Computed values

WMoN$_2$ (P6$_3$/mmc, No. 194), uniaxial [0001] strain of -0.75% | r²SCAN | electronic density of states near the Fermi level (within about 0.2 eV) 0.329 states/eV per atom
Ge$_3$Si$_3$N$_8$ (R$\bar{3}$m, No. 166), uniaxial [0001] strain of -2.4% | PBEsol | cell volume per atom 9 A^3/atom
NaCl-type cesium iodide | LDA | cell volume per atom 53 A^3/atom [experiment: CsI (Pm-3m): volume = 47.62 Å³/atom (diffraction)]
MnFe$_2$Pd$_4$Ni$_5$ (Pmm2, No. 25) | PBEsol | longest Ni–neighbour distance in the first coordination sphere 2.687 Å
YSc$_3$In$_3$N$_7$ (R3m, No. 160) | SCAN (remark: doubtful: it includes the strain energy of another functional's geometry) | E$_{form}$ -1.2 eV atom⁻¹
Zn$_2$SSe (P3m1, No. 156), +1% biaxial strain parallel to (0001) | PBE | strain energy per atom 1.416 meV atom⁻¹ | mean in-plane normal stress in the tension-positive convention 1.277 GPa
Co$_3$Pt$_2$Si$_{10}$ (I4/mmm, No. 139) | PET-OMat-S (machine-learned potential) (remark: without LO-TO splitting) | highest optical phonon frequency at Γ 386 1/cm
Ni5Au2 (C2/m), -3% biaxial strain in the (001) plane, other dimensions held | MACE-MPA-0 (machine-learned potential) | strain energy per atom 29.69 meV atom⁻¹ | mean in-plane normal stress in the tension-positive convention -13.55 GPa
cubic perovskite SrTaO$_3$ (Pm$\bar{3}$m, No. 221) | PET-OMAD-S (machine-learned potential) (remark: without LO-TO splitting) | highest optical phonon frequency at Γ 643 1/cm
iron(II) oxide (FeO) (Fm$\bar{3}$m, No. 225), initially in the B1 phase | r²SCAN | net magnetization 2.0 Bohr magnetons per atom
GeWO5 (I4mm) | PBEsol | computed energy band gap 1.9 eV
GeSnSe4, sheet, +1.6% biaxial strain in its plane | LDA | min. optical phonon freq. at Γ (imag. as negative) 63.83 1/cm
B2 NiMn | LDA | electronic density of states near the Fermi level (within about 0.2 eV) 0.964 states/eV per atom | mean carrier speed at the Fermi energy 3.000 10⁵ m/s | spin polarization near the Fermi level -45.24 % | largest on-site spin moment 3.237 μ_B
aluminum iodide (AlI$_3$), ultrathin sheet | HSE06+D3(BJ) | computed energy band gap 3.3 eV
HgZrN$_2$ (R$\bar{3}$m, No. 166) | vdW-DF-cx | computed energy band gap 0.3 eV
vanadium ditelluride (VTe$_2$), ultrathin sheet | HSE06 | computed energy band gap 0.6 eV